Computed values

* AlBN2 (C2/m): rev-vdW-DF2 volume per atom 10.9 Å3/atom
* MAX-phase CGaMo2, -2.4% (0001) biaxial strain: PET-OMAD-S (machine-learned potential) volume per atom 12.8 Å3/atom
* Ir-Cu compound IrCu (Pm-3m): RPBE average electron speed at the Fermi level 3.353 10⁵ m/s, spin polarisation in the vicinity of the Fermi level -6.48 %, energy relative to the CuPt-type phase 224.8 meV/atom
* Ge2Si (P3m1): r²SCAN computed bandgap energy 0.40 eV
* zincblende AsIn (F-43m), -4.5% (001) biaxial strain: GGA-PBEsol lowest ω_opt(Γ) (< 0 if imaginary) 215.8 cm⁻¹
* SnSSe (P3m1), -2.4% biaxial strain in the (0001) plane: PBE0@PBE computed minimum vertical band gap 2.115 eV
* lithium cobalt chloride (Li2CoCl4) (Cmmm): GGA-PBEsol volume per atom 18.1 Å3/atom
* Pt5TlSi (P4/mmm): PBE+rVV10L D(E) averaged from about 0.2 eV below to about 0.2 eV above EF 0.460 states/eV per atom
* ClNbP (P3m1): PBE+D3(BJ) unit-cell edge length a 3.316 Å, c lattice constant 5.912 Å, mass density 4.701 g/cm3, average nearest-neighbor distance 2.494 Å
* AuTlTe2 (I-4m2): revPBE D(E) averaged from about 0.2 eV below to about 0.2 eV above EF 0.498 states/eV per atom, average electron speed at the Fermi level 6.455 10⁵ m/s
* titanium molybdenum aluminum carbide (Ti3Mo3Al2C4) (P3m1), at 7.5 gigapascals: PET-OMat-S (machine-learned potential) volume per atom 12.1 Å3/atom
* Ba2SrHf3O9 (P4/mmm): MACE-MPA-0 (machine-learned potential) GH 97.21 GPa, isotropic Young's modulus in the Voigt–Reuss–Hill (VRH) scheme 242.7 GPa, elastic tensor component C11 311.4 GPa, elastic tensor component C12 87.05 GPa, elastic tensor component C13 85.21 GPa, elastic tensor component C33 310.0 GPa
* CdHgSeTe (Pmm2), -3% (010) biaxial strain: HSE computed bandgap energy 0.49 eV
* Zintl phase NaTl: LDA volume per atom 24.5 Å3/atom [experiment: volume 26.19 Å³/atom (diffraction)]
* lithium carbide (LiC12) (P6/mmm), +2.4% [1-100] uniaxial strain, lateral dimensions fixed: vdW-DF-C09 (remark: doubtful: it includes the strain energy of another functional's geometry) energy relative to the unstrained structure -4.227 meV/atom
* FeCl2 (C2/m), +1.5% uniaxial strain along [010], other dimensions held: GGA-PBEsol (remark: not the ground state) magnetic moment 0.00 μ_B/atom [experiment: unstrained FeCl2 (R-3m): saturation moment per atom 1.467 μB (single crystal, in a saturating field, 4.2 K, saturation magnetisation above the metamagnetic transition)]